Compound, Space group, Case, Functional, Remark, Mean atomic volume [Å³/atom], observed
Cd2SnSiP4, "I-4, No. 82", -, r²SCAN, -, 23, -
Sn5O6, "P2_1/c, No. 14", -, r2SCAN+rVV10, -, 17, -
CdxFe1−xSe (x = 0.625), "P6_3mc, No. 186", random-alloy phase, r2SCAN+rVV10, -, 26, -
Bi4Te0.75Se2.25, "R-3m, No. 166", random-alloy phase, r2SCAN+rVV10, -, 32, -
La(Ru1−xPtx)2 (x = 0.25), "Fd-3m, No. 227", random-alloy phase, r²SCAN, -, 19, -
PbxRu1−xTe (x = 0.633), "Fm-3m, No. 225", random-alloy phase, r2SCAN+rVV10, "The cell didn't keep the structure that is given, since its atoms moved up to 1.8 Å from their sites, so its values are those of a distorted form", 28, -
Na2PtBr6, "R-3, No. 148", -, r2SCAN+rVV10, -, 27, -
La2Zr2O5Te2, "I4/mmm, No. 139", -, r2SCAN+rVV10, -, 21, -
Gd2PbAt2, P-3m1, -, r2SCAN+rVV10, -, 38, -
Nb2.25Ta0.75B4, "Immm, No. 71", random-alloy phase, r²SCAN, -, 10, -
W17O47, P2/m, -, r²SCAN, -, 13, volume 13.41 Å³/atom (diffraction)
LuxY1−xNiO3 (x = 0.75), "P2_1/c, No. 14", random-alloy phase, r2SCAN+U, -, 10, -